First-principles data

1. ZrPb2O2Se2 [I4/mmm]: DD-RSH-CAM+SOC calculated smallest direct gap 1.600 eV
2. Ge4H11NO2Te [Pmn21]: PBE0-1/3+SOC calculated smallest direct gap 5.123 eV
3. bismuth oxyfluoride [R-3m]: DFT (LDA) calculated smallest direct gap 3.059 eV; vs experiment: BiOF (P4/nmm): band gap 3.4 eV
4. ScHSSe [Cmc21]: HSEsol calculated smallest direct gap 2.393 eV
5. GaAl2Bi3 [P3m1], on the lattice of GaAl2Sb3: hybrid DFT (HSE06) calculated smallest direct gap 0.232 eV
6. Mg2Al2Se3Te2 [P-3m1]: DD-r2SCANH calculated smallest direct gap 3.442 eV
7. Mo2SSe3 [P3m1]: HSE06@PBE calculated smallest direct gap 1.573 eV
8. hcp Ar [P63/mmc]: r2SCANh calculated smallest direct gap 10.29 eV; vs experiment: Ar (Fm-3m): band gap 14.2 eV (exciton series limit in absorption and reflection)
9. AsOF [Cc]: r2SCAN+D3(BJ) calculated smallest direct gap 4.729 eV
10. In4PAsSb2 [Aem2], at a pressure of 2 GPa: hybrid DFT (HSE06) calculated smallest direct gap 0.535 eV
11. NbTaY2O8 [P2]: hybrid DFT (HSE06) calculated smallest direct gap 5.421 eV, median of the energy distribution of optical transitions 10.20 eV
12. GaAl3PAs3 [Cm]: hybrid DFT (HSE06) calculated smallest direct gap 2.409 eV